We ran r2SCAN+rVV10 on CuSc2Se (space group Cmcm, No. 63) and found that its volume is 18.9 Å³/atom. We ran hybrid DFT (HSE06) on AlGa7O12 (space group P-1, No. 2) and found that its volume is 10.4 Å³/atom. We ran DFT (r2SCAN) on LaP5 (space group P2_1/m, No. 11) and found that its volume is 22.1 Å³/atom. We ran r2SCAN+rVV10 on rock-salt OSc and found that its volume is 10.9 Å³/atom. When Al3Pt5 (space group Pbam, No. 55) is calculated with DFT (r2SCAN), the volume is 14.5 Å³/atom. When Fe3GaTa2 (space group P6_3/mmc, No. 194) is calculated with DFT (r2SCAN), the volume is 13.7 Å³/atom. We ran hybrid DFT (HSE06) on F48Na8Ni8ScTl7 (space group P312, No. 149) and found that its volume is 14.2 Å³/atom. In experiments on Na2Ca2(CO3)3 (Amm2), the volume is 12.26 Å³/atom (293 K, diffraction). When Na2Ca2(CO3)3 (space group Amm2) is calculated with r2SCAN+rVV10, the volume is 11.8 Å³/atom.